How well do first-principles methods describe MoSb2S (C2/m)?

Volume: calculated: r2SCAN 24.39 Å³/atom | lab: 23.48 Å³/atom (diffraction)